Computed values

tetragonal F10Tl4V3 (I4/mmm) was studied in r²SCAN+U, where its electron mass (in the ab plane) equals 0.58 m_e and its electron mass (along c) equals 3.4 m_e. triclinic Mn3O5 (P-1) was studied in r²SCAN+U, where its mean Bader basin volume (Mn) equals 7.6 Å³ and its mean Bader basin volume (O) equals 12.0 Å³. orthorhombic MoPd6Ti (Pmm2) was studied in r2SCAN meta-GGA, where its elastic constant (C11) equals 350 GPa, its elastic constant (C12) equals 129 GPa, its elastic constant (C13) equals 151 GPa, its elastic constant (C22) equals 361 GPa, its elastic constant (C23) equals 148 GPa and its elastic constant (C33) equals 327 GPa. Within r²SCAN+rVV10, tetragonal BaFMnSb (P4/nmm) is found to have a bulk modulus of 48 GPa. Within GW (G0W0@r²SCAN), rhombohedral Ca3O6W (R-3) is found to have a computed least direct gap of 5.58 eV, a quasiparticle weight at valence top of 0.75, a quasiparticle weight at conduction bottom of 0.80, a computed band gap with spin-orbit coupling of 5.50 eV and a computed least direct gap with spin-orbit coupling of 5.50 eV. Experiment gives Ca3O6W (P21/c) a band gap of 3.6 eV (powder, diffuse reflectance). monoclinic C12H16Cs2N12O16Zn (C2/m) was studied in r²SCAN+rVV10, where its volume equals 10.4 Å³/atom. Within r²SCAN+rVV10, hexagonal FeY (P63/mmc) is found to have an elastic constant (C11) of 120 GPa, an elastic constant (C12) of 68.5 GPa, an elastic constant (C13) of 21.6 GPa, an elastic constant (C33) of 95.7 GPa and an elastic constant (C44) of 16.5 GPa. monoclinic CdCl8Pb2Sn (P2/m) was studied in r²SCAN+rVV10, where its mean Bader charge (Pb) equals 1.35 e, its mean Bader charge (Cd) equals 1.25 e, its mean Bader charge (Sn) equals 1.37 e and its mean Bader charge (Cl) equals -0.67 e. orthorhombic Ir2Mg2Sc (Cmmm) was studied in r2SCAN meta-GGA, where its interband ε2 (0.5 eV) equals 26, its interband ε2 (0.75 eV) equals 24, its interband ε2 (1 eV) equals 25, its interband ε2 (1.25 eV) equals 22, its interband ε2 (1.5 eV) equals 28 and its interband ε2 (2 eV) equals 18. Within r²SCAN+U, Ba3NiNb2O9 (P-3m1) is found to have a quadrupole coupling size (Nb) of 6.57 MHz and a highest NQR line (Nb) of 1.09 MHz. orthorhombic Au2Sb2Te (Cmc21) was studied in r²SCAN+rVV10, where its volume equals 25.4 Å³/atom. hexagonal BNbRu (P-62m) was studied in r2SCAN meta-GGA, where its interband ε2 (3 eV) equals 30 and its interband ε2 (5 eV) equals 14.